Computed values

r2SCAN predicts that MgS2Zn [I-42d, #122] (+2% uniaxial deformation along [110]) has a volume of 21 Å³ per atom.
PBEsol gives CuAu-ordered AsGa2P a volume of 21 Å³ per atom.
HSE06 gives AlHPRb [P6_3mc, #186] (under biaxial strain of +3% in the (0001) plane) a volume of 23 Å³ per atom.
r2SCAN predicts that indium bismuthide [P4/nmm, #129] (remark: doubtful: it relaxed to a cell whose proportions differ from the given one's by over 8%) has a volume of 32 Å³ per atom. Measurements on it find a volume of 29.88 Å³/atom (diffraction).
MACE-MPA-0 (machine-learned potential) gives A15 Ta3Au [Pm-3n] a volume of 17 Å³ per atom. Measurements on Ta3Au (Pm-3n) find a volume of 17.78 Å³/atom (diffraction).
vdW-DF3-opt1 predicts that Au4Sn [I-42m, #121] has a volume of 21 Å³ per atom.
HSE06 predicts that BiCd2O6Sb [R-3, #148] has a volume of 14 Å³ per atom.
HISS gives CoNi8 [I4/mmm, #139] a volume of 11 Å³ per atom.
r²SCAN+SOC gives CdMgSe2Te4Zn4 [C222, #21] a volume of 28 Å³ per atom.
r²SCAN+D3(BJ)-ATM gives LiYCl4 [C2/m] (-1% uniaxial strain along [010]) a volume of 25 Å³ per atom.
LDA predicts that tetragonal strontium carbide [I4/mmm, #139] (under biaxial strain of -0.5% in the (100) plane) has a volume of 18 Å³ per atom. In the lab, unstrained SrC2 (I4/mmm) shows a volume of 19.09 Å³/atom (diffraction).
r²SCAN+rVV10 gives KMgP [P4/nmm] a volume of 25 Å³ per atom.
PBEsol gives SiZn2 [Fm-3m, #225] (under biaxial strain of -2% in the (001) plane) a volume of 16 Å³ per atom.
SCAN predicts that B2NP [P3m1] (at 8 GPa) has a volume of 8 Å³ per atom.
PBEsol predicts that CrB-type vanadium monoboride [Cmcm, #63] (under biaxial strain of +2.4% in the (100) plane) has a volume of 9 Å³ per atom. Experimentally, unstrained VB (Cmcm) has a volume of 9.43 Å³/atom (diffraction).
r2SCAN gives Al5C3N [P6_3mc, #186] (under biaxial strain of -2% in the (0001) plane) a volume of 11 Å³ per atom. In the lab, unstrained Al5C3N (P63mc) shows a volume of 11.22 Å³/atom (diffraction).